First-principles data

RbPd4AuP2 [I4/mmm] by r2SCAN => volume 26.3 Å³ per atom
Zn2PtNi [P4/mmm] by r2SCAN => volume 13.0 Å³ per atom
KLuMgS3 [Cmcm] by HSE06+D3 => volume 23.5 Å³ per atom
lead magnesium niobate (Pb3MgNb2O9) [P-3m1] by r2SCAN => volume 13.1 Å³ per atom
Ag2GeS3 [Cmc2_1] by r²SCAN+rVV10 => volume 21.9 Å³ per atom [experiment: volume 22.06 Å³/atom (diffraction)]
Rh6LuGe4 [P-6m2] by r2SCAN => volume 15.2 Å³ per atom
AuNaBr2 [Pmmn] by HSE06 => volume 31.8 Å³ per atom
NaGeTe [P4/nmm] by r2SCAN => volume 26.1 Å³ per atom
Lu2OBrCl5 [Cm], no spin by rev-vdW-DF2 => volume 26.8 Å³ per atom
La2SrGeSe2 [I4mm] by r²SCAN+rVV10 => volume 29.7 Å³ per atom
KPtSi [Pnma] by r²SCAN+rVV10 => volume 27.6 Å³ per atom
Bi2Pd2La [P4/nmm] by r2SCAN => volume 24.9 Å³ per atom
Ti2AlLiN4 [P2/m] by r2SCAN => volume 9.0 Å³ per atom
Ni2Po2Br [R-3m] by r2SCAN => volume 23.2 Å³ per atom
BiK2CsF6 [Cmmm] by HSE06 => volume 19.3 Å³ per atom
KCdScTe3 [Cmcm] by r2SCAN => volume 33.0 Å³ per atom
K2SiP2 [Ibam] by r²SCAN+rVV10 => volume 26.6 Å³ per atom
tantalum pentoxide (Ta2O5) [I-4] by r2SCAN => volume 13.7 Å³ per atom [experiment: Ta2O5 (Pmmm): volume 12.73 Å³/atom (diffraction)]
ZrV3H4 [R-3m], no spin by r2SCAN => volume 9.3 Å³ per atom
MoO3·2H2O [C2/m] by r²SCAN+rVV10 => volume 10.4 Å³ per atom
barium azide (BaN6) [P6_3/m] by PBEsol => volume 24.0 Å³ per atom
PbP2O6 [P2_1/c] by r2SCAN => volume 14.2 Å³ per atom [experiment: volume 13.91 Å³/atom (diffraction)]
Ti3Ge2 [P4/mbm] by r2SCAN => volume 16.0 Å³ per atom
Nb3Se5Br7 [P2_1/m] by r²SCAN+rVV10 => volume 27.2 Å³ per atom
Hf2BiS [P-6m2] by r2SCAN => volume 20.5 Å³ per atom
Ba3SeS2 [P-3m1] by r2SCAN => volume 34.3 Å³ per atom
cubic perovskite AuCsBr3 by r²SCAN+rVV10 => volume 30.9 Å³ per atom
Li2RhPdH [P4/nmm] by r2SCAN => volume 10.7 Å³ per atom
BaIn8 [P4/mmm] by r2SCAN => volume 28.9 Å³ per atom
BeO [Pnnm] by r2SCAN => volume 6.9 Å³ per atom [experiment: BeO (P63mc): volume 6.90 Å³/atom (diffraction)]
SnGa2S5 [Imm2] by r2SCAN => volume 24.0 Å³ per atom
ZnMg2O3 [P-3m1] by HSE06 => volume 9.4 Å³ per atom